Computed values

We ran r2SCAN+D3(BJ) on a two-dimensional structure of 3R-WS2 in R3m, rhombohedral (N = 3 layers) and found that its computed energy gap is 1.3 eV. Experiment gives WS2 (R3m) an optical gap of 2.0 eV (nanostructure, 1 layer, 295 K, photoluminescence). When a bromine dopant on a nitrogen site in CuBC4N4 in P-43m, cubic (sublattice concentration 1/16) is calculated with DFT-r2SCAN, the computed HOMO-LUMO gap is 1.178 eV. We ran DFT-HSE06 on tetragonal YC2 and found that its DOS within ~0.4 eV of EF is 0.219 states/eV per atom. We ran DFT-HSE06 on the intermetallic Pt2Ni (001) surface in I4/mmm, tetragonal (16.5 Å thick film) (remark: doubtful: it includes the strain energy of another functional's geometry) and found that its surface formation energy is 1.7 J m-2. When manganese iron germanide (Mn2FeGe) in F-43m, cubic is calculated with DFT-r2SCAN (remark: doubtful), the polycrystalline longitudinal sound velocity is 4.784 km/s, the aggregate shear-wave velocity VS is 1.973 km/s and the elastic-constant Debye temperature TD is 285.6 K. We ran DFT-PBEsol on a neutral vacancy on the gold sublattice (site 2 of 4) in calcium gold silicide (Ca3Au8Si3) in P-1, triclinic (supercell of 28 atoms) and found that its mean outward relaxation of the nearest neighbours around the defect is -0.032 Å and its maximum host-atom displacement Δr_max is 0.276 Å. We ran r2SCAN+SOC on the (10-10) surface of Y2ZrZn3 in P-3m1 (8.4 Å film) (remark: doubtful: it includes the strain energy of another functional's geometry) and found that its surface formation energy is 1.3 J m-2. When the (100) surface of calcium magnesium phosphide (CaMgP) in I4/mmm, tetragonal (6.1 Å thick film) is calculated with TASK, the workfunction is 2.9 eV. We ran DFT-r2SCAN on an oxygen dopant on a boron site in CuAl2-type Fe2B (25% O doping) and found that its lattice parameter a is 5.100 Å, its lattice parameter c is 4.396 Å, its average distance from the dopant site to its 10 nearest neighbors is 2.221 Å and its lattice volume change on a per-atom basis is 4.241 %. We ran MACE-MPA-0 (machine-learned potential) on a neutral vacancy on the platinum sublattice (site 2 of 5) in intermetallic MoCrPt14 in P4/mmm, tetragonal (32-atom simulation cell, with respect to the elemental phases) and found that its ΔEf is 0.8 eV. When the intermetallic MgIr2Sn2 (0001) surface in P-3m1, trigonal (10.8 Å thick film) is calculated with DFT-HSE06, the DOS within ~0.2 eV of EF is 0.391 states/eV per atom. When intermetallic Hf2V3Co in R-3m, rhombohedral is calculated with HSE03 (remark: doubtful: the average over energy may be far from the value at the Fermi level itself, and can even change the other way), the DOS within ~0.4 eV of EF is 0.631 states/eV per atom.